1. K$_4$OI$_2$ (space group No. 139): r2SCAN meta-GGA formation energy -1.6 eV atom⁻¹
2. NbNiSi (space group I4/mmm): TM (remark: doubtful: it includes the strain energy of another functional's geometry) formation energy -0.8 eV atom⁻¹
3. KSeO$_4$ (space group No. 2): DFT-LDA formation energy -1.1 eV atom⁻¹
4. Cs$_2$CdSnCl$_6$ (space group No. 225): DFT (PBEsol) formation energy -1.5 eV atom⁻¹
5. Nb$_2$Pt (space group No. 129): HSE06 hybrid DFT formation energy -0.5 eV atom⁻¹
6. Sc2ZrIn (space group Pmmm): PET-OMat-S (machine-learned potential) formation energy -0.2 eV atom⁻¹
7. BaGe$_2$Sn$_3$ (space group No. 191): WC (remark: doubtful: it includes the strain energy of another functional's geometry) formation energy -0.2 eV atom⁻¹
8. HfNb$_2$Rh$_6$Zn$_3$ (space group No. 71): DFT (PBEsol) formation energy -0.6 eV atom⁻¹
9. CaLaAlGaSi$_2$ (space group No. 12): DFT (PBEsol) formation energy -0.6 eV atom⁻¹
10. Ni$_6$HfAl (space group No. 187): MACE-MPA-0 (machine-learned potential) formation energy -0.4 eV atom⁻¹
11. CuGa$_5$O$_8$ (space group No. 216): RPA@r²SCAN formation energy -1.9 eV atom⁻¹
12. ScTiN (space group No. 187): PET-OMat-S (machine-learned potential) formation energy -1.2 eV atom⁻¹
13. ordered FeSn$_{1.5}$Si$_{0.5}$ (space group No. 107): PET-OMat-S (machine-learned potential) formation energy 0.1 eV atom⁻¹
14. MnCoTe (space group No. 216): TM formation energy -0.1 eV atom⁻¹
15. Pd2AuAl (space group P4/mmm): LAK formation energy -0.6 eV atom⁻¹
16. SrAu$_2$AgGe (space group No. 44): BEEF-vdW formation energy -0.4 eV atom⁻¹
17. Y$_5$Ge$_2$O$_{12}$ (space group No. 12): HSE06 hybrid DFT formation energy -3.0 eV atom⁻¹
18. AgCuCo$_2$O$_4$ (space group No. 187): optB88-vdW (remark: doubtful: it includes the strain energy of another functional's geometry) formation energy -1.1 eV atom⁻¹
19. Y$_3$CoAl$_3$Sn$_2$ (space group No. 189): MS2 formation energy -0.7 eV atom⁻¹
20. D022 TaPd$_3$: DFT-LDA formation energy -0.5 eV atom⁻¹; vs experimental value: formation enthalpy -144.4 kJ/mol (direct synthesis calorimetry at 1473 K)
21. W$_3$Ti (space group No. 40): optB88-vdW (remark: doubtful: it includes the strain energy of another functional's geometry) formation energy 0.0 eV atom⁻¹
22. Hf$_3$TiBi$_2$P$_2$ (space group No. 156): PET-OMAD-S (machine-learned potential) formation energy -0.9 eV atom⁻¹
23. KNaOsO4 (space group I-4): DFT (PBEsol) formation energy -1.4 eV atom⁻¹
24. La$_2$AgSi$_3$ (space group No. 187): r2SCAN meta-GGA formation energy -0.7 eV atom⁻¹
25. Be$_2$GePbP$_4$ (space group No. 82): MACE-MPA-0 (machine-learned potential) formation energy -0.1 eV atom⁻¹
26. BaAgZn$_2$ (space group No. 166): SCAN (remark: doubtful: it includes the strain energy of another functional's geometry) formation energy -0.2 eV atom⁻¹
27. ScAgSe2 (space group R3m): RPA@r²SCAN formation energy -1.2 eV atom⁻¹
28. BeCu2SiS4 (space group I-42m): r²SCAN+D3(BJ) formation energy -0.8 eV atom⁻¹
29. Ti$_2$Ag (space group No. 139): DFT (PBEsol) formation energy -0.1 eV atom⁻¹; vs experimental value: formation enthalpy -6.901 kJ/mol (powder, direct synthesis calorimetry)
30. Sb2SSeTe (space group P2_1/m, No. 11): HSE06+D3(BJ) (remark: doubtful: it includes the strain energy of another functional's geometry) formation energy -0.2 eV atom⁻¹
31. ordered In$_{0.8}$Ga$_{0.2}$As (space group No. 44): DFT (PBEsol) formation energy -0.2 eV atom⁻¹
32. Ca6HfO8 (space group Fm-3m): HSE06 hybrid DFT formation energy -3.2 eV atom⁻¹